Simulation summary

Calculations on Na3Li5O4 [P-43m] with MACE-MPA-0 (machine-learned potential) yield a volume of 10.9 Å³/atom.

With PBE, we obtain for orthorhombic lutetium indium nitride Lu₂In₃N₅ [Immm] a volume of 13.2 Å³/atom.

Calculations on rhombohedral scandium gallium oxide ScGa₃O₆ [R3] with SevenNet-0 (machine-learned potential) yield a volume of 10.5 Å³/atom.

Experimentally, NaSbO3 (R-3) has a volume of 12.92 Å³/atom (diffraction). Calculations on ilmenite NaSbO3 [R-3] with LDA yield a volume of 12.8 Å³/atom.

With PBEsol, we obtain for tetragonal MgHf₂N₃I [P4/mmm] a volume of 14.7 Å³/atom.

With PBE, we obtain for rhombohedral cobalt copper silicide CoCuSi₄ [R3̄m] a volume of 13.8 Å³/atom.

Calculations on Sc2TaNbO8 [I-4] with PBE yield a volume of 11.2 Å³/atom.

Calculations on Mg2Sc [P63/mmc] with PET-OMAD-S (machine-learned potential) yield a volume of 23.0 Å³/atom.